Calculated properties

## Rh3Sc (space group Pm-3m)
MS2 results
net moment: 0.0 μB per atom

## triclinic CuO4W
HSE06+D3 results
remark: in its own antiferromagnetic order
net moment: 0.0 μB per atom

## A15 V3Ga (space group Pm-3n)
rev-vdW-DF2 results
net moment: 0.0 μB per atom

## Cu12Sb4S13 (space group I-43m)
GGA-PBE results
net moment: 0.0 μB per atom

## zircon-type EuO4V
RPBE results
net moment: 1.0 μB per atom

## Co2FeSi (space group Fm-3m)
HSE06+D3 results
net moment: 1.5 μB per atom
measured: saturation moment per atom 1.492 μB (L2_1 Heusler, 5 K, SQUID magnetometry)

## Ba2CuO6Te (space group C2/m)
revTPSS results
remark: in its own antiferromagnetic order
net moment: 0.0 μB per atom

## corundum-type Cr2O3
HSE results
remark: in its own antiferromagnetic order
net moment: 0.0 μB per atom

## 1T-Se2V
BLYP results
remark: it relaxed far from the starting structure
net moment: 0.4 μB per atom

## Fe2MnSi (space group Fm-3m)
HSE results
remark: in its own antiferromagnetic order
net moment: 0.0 μB per atom
measured: saturation moment per atom 0.583 μB (L2_1)